Computed values

Mg<sub>2</sub>HgCdS<sub>4</sub> (No. 121) by HSE06 => net spin moment 0.00 μB/atom
SiSe2 (P21/c) by HSE06+D3 => average volume per atom 25.0 Å³ per atom [lab value: SiSe2 (Ibam): volume 28.25 Å³/atom (diffraction)]
SrRu<sub>2</sub>Ge<sub>2</sub> (No. 139) by r2SCAN => rigidity modulus 58 GPa, modulus of elasticity 140 GPa
Ca<sub>2</sub>SnO<sub>4</sub> (No. 55), neutral missing O atom (v<sub>O</sub>), oxygen chemical potential at its upper limit by r2SCAN => formation energy 4.94 eV